Calculated properties

Formula; Symmetry; Case; measured; Functional; Remark; ΔHf [eV per atom]
rock-salt ScSb; -; -; formation enthalpy -224 kJ/mol (298 K, direct synthesis calorimetry); MACE-MPA-0 (machine-learned potential); -; -0.9
Sn2Pb6Se5Te2S; Pm; -; -; DFT-PBE; doubtful: it includes the strain energy of another functional's geometry; -0.5
cubic Mo₃Al₂C; P4₁32; -; -; DFT-PBE; doubtful: it includes the strain energy of another functional's geometry; -0.2
Hf3Ge4Si2; C222; -; -; DFT-PBEsol; -; -0.5
triclinic ordered Mg₀.₇₅Zn₀.₂₅SiN₂; P1; -; -; PBE+D3(BJ); doubtful: it includes the strain energy of another functional's geometry; -1.1
monoclinic Ir₄Pt₂CoNiSi₈; Cm; -; -; SevenNet-l3i5 (machine-learned potential); -; -0.6
Li3PS4; I-42m; -; -; PBE+D3(BJ); -; -1.0
monoclinic ordered YCI₀.₅Br₀.₅; Cm; freestanding sheet, 1-layer; -; DFT (LDA); doubtful: it includes the strain energy of another functional's geometry; -1.2
NaLiB2O4; Pc; -; -; DFT-PBEsol; -; -2.3
orthorhombic RuCo₃Si₈; Cmmm; -; -; revPBE; doubtful: it includes the strain energy of another functional's geometry; -0.3
trigonal ordered In₀.₅Ga₀.₅P₀.₅Sb₀.₅; P3m1; -; -; SevenNet-l3i5 (machine-learned potential); -; -0.1
orthorhombic Ga₃AsSb₂; Cmc2₁; -; -; vdW-DF-cx; doubtful: it includes the strain energy of another functional's geometry; -0.1
PtNiGeSi; Pmn21; -; -; DFT (r2SCAN); doubtful: it includes the strain energy of another functional's geometry; -0.4
hexagonal GeTe; P6₃/mmc; -; GeTe (R3m): formation enthalpy -0.169 eV/atom (298 K); SevenNet-0 (machine-learned potential); -; -0.1
cubic ordered K₀.₅Rb₀.₅Au; Fm-3m; -; -; DFT-PBE; -; -0.3
C49 TiSi₂; Cmcm; -; TiSi2 (orthorhombic, Fddd): formation enthalpy -42.9 kcal/mol; PW91; doubtful: it includes the strain energy of another functional's geometry; -0.5